DFT results

- BaSbO3 [Pm-3m], at 2 GPa: WC calculated band gap 0.00 eV [experimental value: BaSbO3 (breathing-distorted cubic perovskite, Fm-3m) at ambient pressure: smallest direct gap = 2.54 eV (powder, 300 K, diffuse reflectance spectroscopy)]
- SrCu4Sn2 intermetallic [I4/mcm]: vdW-DF3-opt1 formation energy -0.24 eV/atom
- Cd3S2Se [R3m]: PET-OMat-S (machine-learned potential) shear modulus (Hill average) 16.79 GPa, Young's modulus (Hill average) 45.31 GPa, elastic constant C11 73.68 GPa, elastic constant C12 41.41 GPa, elastic constant C13 34.55 GPa, elastic constant C33 82.72 GPa
- C6H4F4Br2As2 [P-1]: DFT (LDA) hole mass (harmonic mean over directions) 1.480 m_e